DFT results

HfTiGe2 (space group Amm2), +3% biaxial strain in the (001) plane by DFT-PBE → volume per atom 18.0 Å³ per atom
face-centered cubic rhodium metal by GFN1-xTB (tight binding) → volume per atom 14.2 Å³ per atom; vs lab value: volume 13.75 Å³/atom (diffraction)
RuTe2 (space group Pa-3) by PET-OMat-S (machine-learned potential) → volume per atom 22.4 Å³ per atom; vs lab value: volume 21.75 Å³/atom (diffraction)
nickel diarsenide (space group #15) by DFT (LDA) → volume per atom 16.6 Å³ per atom; vs lab value: NiAs2 (Pnnm): volume 16.29 Å³/atom (diffraction)
wurtzite indium(III) phosphide, -0.8% strain applied along the [1-100] axis by DFT-PBEsol → volume per atom 25.3 Å³ per atom; vs lab value: unstrained InP (F-43m): volume 25.41 Å³/atom (diffraction)
V6GaGe (space group Pm-3), -1% biaxial strain in the (001) plane by MACE-MPA-0 (machine-learned potential) → volume per atom 13.2 Å³ per atom
B31 nickel monosilicide by DFT-PBE → volume per atom 12.2 Å³ per atom; vs lab value: volume 12.15 Å³/atom (diffraction)
Cr4AlAuS8 (space group #216), ISPIN = 1 by DFT-PBE → volume per atom 17.2 Å³ per atom
zinc-blende InSb (space group F-43m) by DFT-PBE → volume per atom 36.1 Å³ per atom; vs lab value: volume 34.12 Å³/atom (diffraction)
cubic perovskite HgCsF3 by DFT-PBE → volume per atom 20.4 Å³ per atom; vs lab value: volume 19.09 Å³/atom (diffraction)
K3RbSeTe4 (space group R3m) by DFT-PBE → volume per atom 43.7 Å³ per atom
GaInN2 (space group #156), -0.75% strain applied along the [1-100] axis by DFT-PBEsol → volume per atom 13.4 Å³ per atom
Co3PtSi4 (space group R3) by GFN1-xTB (tight binding) → volume per atom 12.6 Å³ per atom
alpha-cristobalite germania by DFT-PBEsol (remark: doubtful) → volume per atom 14.9 Å³ per atom; vs lab value: GeO2 (P42/mnm): volume 9.23 Å³/atom (diffraction)
InSc3N4 (space group #166) by DFT-PBEsol → volume per atom 11.5 Å³ per atom
AgFe (space group #166), (10-10) biaxial strain, ε = +1.6% by EAM (force field) → volume per atom 15.2 Å³ per atom
SnZrS4 (space group #10), at 0.5 GPa by PBE+D3(BJ) → volume per atom 21.8 Å³ per atom
HfF2I2 (space group #65), at 1 GPa by PET-OMAD-S+D3(BJ) (machine-learned potential) → volume per atom 28.4 Å³ per atom
1T'-molybdenum ditelluride, (001) biaxial strain, ε = +4.5% by PBE+D3(BJ) → volume per atom 25.5 Å³ per atom; vs lab value: unstrained MoTe2 (P63/mmc): volume 24.96 Å³/atom (diffraction)
SnSi5Ge6 (space group #8) by WC → volume per atom 22.8 Å³ per atom
SnHgCu2S4 (space group #31) by DFT-r2SCAN → volume per atom 21.3 Å³ per atom
AlB7N8 (space group #8) by PET-OMat-S+D3(BJ) (machine-learned potential) → volume per atom 9.3 Å³ per atom
MgSc2O4 (space group #160), at 10 GPa by rigid-ion Morse (force field) → volume per atom 11.9 Å³ per atom
Ga3In2PSb4 (space group #160), (10-10) biaxial strain, ε = -3% by DFT-PBE → volume per atom 29.5 Å³ per atom